First-principles data

At the r2SCAN+D4 level, CuFeS2 (space group I-42d) (remark: in its own antiferromagnetic order) shows a magnetization M of 0.0 μB per atom.

At the OFR2 level, millerite (nickel monosulfide) shows a magnetization M of 0.0 μB per atom.

At the vdW-DF3-opt2 level, manganese distannide (MnSn<sub>2</sub>) (space group I4/mcm, tetragonal) (remark: in its own antiferromagnetic order) shows a magnetization M of 0.0 μB per atom.

According to RPBE, L12 FePt<sub>3</sub> (remark: in its own antiferromagnetic order) has a magnetization M of 0.0 μB per atom. When Fe0.25Pt0.75 (alloy, Fm-3m) is measured, the saturation moment per atom is 0.94 μB (4.2 K, magnetization).

At the RPBE level, Fe2VSn (space group Fm-3m) (remark: in its own antiferromagnetic order) shows a magnetization M of 0.0 μB per atom.

According to B3LYP, Ce<sub>3</sub>Ga<sub>3</sub>Ge<sub>2</sub>O<sub>10</sub>S<sub>3</sub> (space group P-62c, hexagonal) has a magnetization M of 0.1 μB per atom.

According to r2SCAN0, spinel FeO<sub>4</sub>V<sub>2</sub> has a magnetization M of 1.1 μB per atom. In the lab, it shows a saturation moment per atom of 0.151 μB (spinel, 4 K).

According to PBE, rock salt europium(II) selenide has a magnetization M of 3.5 μB per atom. In experiments on EuSe (Fm-3m), the saturation moment per atom is 3.35 μB (0 K).

According to RPBE, manganese phosphorus triselenide (MnPSe<sub>3</sub>) (space group R-3, rhombohedral) (remark: it relaxed far from the starting structure; in its own antiferromagnetic order) has a magnetization M of 0.0 μB per atom.

At the PBE level, gamma′-trinickel aluminide (space group Pm-3m, cubic) shows a magnetization M of 0.2 μB per atom. Experiment gives it a saturation moment per atom of 0.0575 μB (L12).

At the revPBE level, CsGdCdSe<sub>3</sub> (cesium gadolinium cadmium selenide) (space group Cmcm, orthorhombic) (remark: in its own antiferromagnetic order) shows a magnetization M of 0.0 μB per atom.

At the vdW-DF3-opt2 level, CuFeSe2 (space group P-42m) (remark: in its own antiferromagnetic order) shows a magnetization M of 0.0 μB per atom.

At the vdW-DF3-opt2 level, full-Heusler Ni<sub>2</sub>SnTi shows a magnetization M of 0.0 μB per atom.

According to rev-vdW-DF2, LiCa<sub>3</sub>OsO<sub>6</sub> (lithium calcium osmium oxide) (space group R-3c, rhombohedral) (remark: in its own antiferromagnetic order) has a magnetization M of 0.0 μB per atom.

At the vdW-DF3-opt2 level, red bronze KMo3O9 (space group C2/m) shows a magnetization M of 0.0 μB per atom.

According to B3LYP, palladium silicide (Pd<sub>2</sub>Si) (space group P-62m, hexagonal) has a magnetization M of 0.0 μB per atom.